DFT results

1. RbPHS3 (C2/m): r²SCAN electron density-of-states effective mass 0.61 m_0, effective density of states in the conduction band at 300 K 1.2e+19 per cm³, energy separation to the next conduction band 0.22 eV, effective mass of a hole (m*h) 1.3 m_0, hole DOS mass mdh 1.7 m_0, valence band effective density of states Nv at 300 K 5.8e+19 per cm³
2. Mg-Ni-In compound Mg2Ni3In2 (R3m): r²SCAN ρλ product along the least favorable axis 23.1 ×10⁻¹⁶ Ω m²
3. 2H-CuAlO2: r²SCAN compression modulus 188 GPa [experiment: CuAlO2 (R-3m): bulk modulus = 200 GPa (high-pressure X-ray diffraction)]
4. PuSbCl6 (R-3): HSE calculated minimum direct band gap 3.22 eV
5. La-Pd-Ga-Al compound LaPdGaAl2 (Imm2): r²SCAN C_abs/V of a small sphere in water (400–700 nm) 17 μm²/μm³, C_abs/V of a small sphere in water (700–1350 nm) 5.2 μm²/μm³
6. lanthanum copper silicide (LaCu2Si) (P6_3/mmc): r²SCAN Si 3p PDOS per atom integrated over occupied states 3.4, mean energy of the filled silicon 3p states measured from the Fermi level -3.23 eV
7. barium lead tungsten oxide (Ba2PbWO6) (C2/m): r2SCAN shifted to the HSE06 gap + SOC refractive index at 589 nm for light polarized along b 2.41, n(589 nm) at 27° from the a axis 2.41, index of refraction at 589 nm for light polarized 62° from the c-axis 2.43
8. barium lanthanum silver telluride (BaLaAgTe3) (P2_1/m): r2SCAN+rVV10 E above hull 24 meV/atom, cohesive energy Ec 4.39 eV per atom, density 5.96 g/cm³, SOC-corrected formation energy -1.531 eV per atom
9. Ba-Zn-Ga compound Ba2Zn15Ga2 (R-3m): r²SCAN mean Bader effective charge QB of Ba 1.10 e, mean Bader effective charge QB of Zn -0.12 e, mean Bader effective charge QB of Ga -0.21 e
10. YHf2Zn9 (R-3m): r²SCAN G 61.1 GPa, Young's modulus (Y) 154 GPa, negative ratio of transverse to axial strain 0.26, density 8.81 g/cm³, bulk modulus under hydrostatic loading 107 GPa, universal anisotropy 0.04
11. potassium thorium plutonium sulfide (K4ThPu3S8) (R-3m): r2SCAN+rVV10 electric field gradient (EFG) Vzz at thorium nuclei 13.7 ×10²¹ V/m², electric field gradient asymmetry η at the thorium nucleus 0.00, magnitude of the Th quadrupole coupling constant 1027 MHz, highest nuclear quadrupole resonance frequency of thorium 308 MHz
12. cesium chromium sulfide (Cs4CrS4) (P4_2/nmc): r2SCAN+rVV10 electric field gradient (EFG) Vzz at cesium nuclei 6.16 ×10²¹ V/m², electric field gradient asymmetry η at the cesium nucleus 0.50, magnitude of the Cs quadrupole coupling constant 0.511 MHz, highest nuclear quadrupole resonance frequency of cesium 0.107 MHz, electric field gradient (EFG) Vzz at chromium nuclei 1.20 ×10²¹ V/m², electric field gradient asymmetry η at the chromium nucleus 0.00
13. C8H20Cu4N2O18P4 (P-1): r2SCAN+rVV10 valence-band separation Ev1 − Ev2 within the VBM spin channel 0.29 eV
14. La4SnPSe2 (P2/m): r2SCAN+rVV10 CIE L* 61, CIE a* 0.00, b* (CIELAB color) -4, C* value in CIELAB color space 4
15. Hf-Pd-Al compound HfPd3Al2 (P-3m1): r²SCAN free-carrier plasma frequency 4.20 eV, vF,rms 5.15 ×10⁵ m/s, resistivity–mean free path product (ρλ) 15.3 ×10⁻¹⁶ Ω m², minimum plasma frequency 3.67 eV, largest intraband plasma frequency 4.44 eV, best-axis ρλ 13.9 ×10⁻¹⁶ Ω m²
16. YPd6P4 (P-6m2): r²SCAN minimum Pd–P interatomic distance 2.35 Å, minimum Y–P interatomic distance 2.98 Å
17. C14H14O3 (P-1): r2SCAN+rVV10 mean Bader effective charge QB of C 0.20 e, mean Bader effective charge QB of H 0.06 e, mean Bader effective charge QB of O -1.19 e
18. CsPb(CO3)2 (C2/c): r²SCAN DOS at EF 0.24 per eV per atom
19. La-Fe-Ga compound LaFeGa2 (Cmcm): r2SCAN + SOC magneto-crystalline anisotropy energy density K_MCA 0.77 MJ/m³, magnetocrystalline energy 0.39 meV per magnetic atom
20. CaCdPb (P-62m): r²SCAN real part of the relative permittivity at 633 nm -1.2, imaginary relative permittivity (2nk) at 633 nm 31
21. manganese ruthenium germanide (MnRuGe) (P-62m): r²SCAN mean Bader effective charge QB of Mn 0.82 e, mean Bader effective charge QB of Ru -0.57 e, mean Bader effective charge QB of Ge -0.24 e
22. Nb-Fe-Sn compound Nb2Fe3Sn (P6_3/mmc): r²SCAN ρλ product along the least favorable axis 32.1 ×10⁻¹⁶ Ω m²
23. InSn3 (P-6m2): r²SCAN DOS at EF 0.54 per eV per atom
24. scandium zirconium iron antimonide (Sc3Zr3FeSb2) (P-62m): r²SCAN μ_0M_s 0.18 T, Fermi-level spin polarization 5 %